r²SCAN+rVV10 gives orthorhombic Ba$_2$HfTe$_4$ [Pbam, #55] a mean atomic volume of 37.5 Å³/atom.
r²SCAN+U+rVV10 gives Cu5Al5SiO12 [Pm] a mean atomic volume of 9.8 Å³/atom.
r2SCAN predicts that rhombohedral AlCrO$_3$ [R3c, #161] has a mean atomic volume of 9.1 Å³/atom.
r2SCAN gives V2Ga2C [P63/mmc] a mean atomic volume of 13.1 Å³/atom.
r2SCAN predicts that cubic Sm$_2$Ti$_2$O$_7$ [Fd$\bar{3}$m, #227] has a mean atomic volume of 12.2 Å³/atom.
PBEsol gives trigonal Au$_2$Ti$_7$N$_6$ [P$\bar{3}$m1, #164] a mean atomic volume of 10.8 Å³/atom.
r²SCAN+rVV10 gives orthorhombic LiGeSi$_2$As$_3$ [Pnma, #62] a mean atomic volume of 22.6 Å³/atom.
PBEsol gives orthorhombic Y$_5$Ge$_4$Te [Pmmn, #59] a mean atomic volume of 23.2 Å³/atom.
r²SCAN+rVV10 gives RbLi11TaSb3S16 [P21] a mean atomic volume of 23.0 Å³/atom.
r2SCAN predicts that trigonal MnCoSb$_2$ [P$\bar{3}$m1, #164] has a mean atomic volume of 19.0 Å³/atom.
In experiments on Te2SO7 (Pmn21), the volume is 14.33 Å³/atom (diffraction). r²SCAN+D4 gives orthorhombic Te$_2$SO$_7$ [Pmn2$_1$, #31] a mean atomic volume of 14.4 Å³/atom.
revTPSS gives trigonal Pd$_3$Ag$_3$Zn$_2$Al$_4$ [P$\bar{3}$m1, #164] a mean atomic volume of 14.7 Å³/atom.
r²SCAN+rVV10 predicts that orthorhombic CaHf$_2$N$_3$ [Immm, #71] has a mean atomic volume of 12.2 Å³/atom.
r2SCAN predicts that orthorhombic RbNaCu$_2$O$_4$ [Pnma, #62] has a mean atomic volume of 16.2 Å³/atom.
r2SCAN gives tetragonal Cu$_2$SiS$_3$ [P4$_2$/mnm, #136] a mean atomic volume of 18.2 Å³/atom.
r2SCAN gives Cu2GeI4 [P-3m1] a mean atomic volume of 31.8 Å³/atom.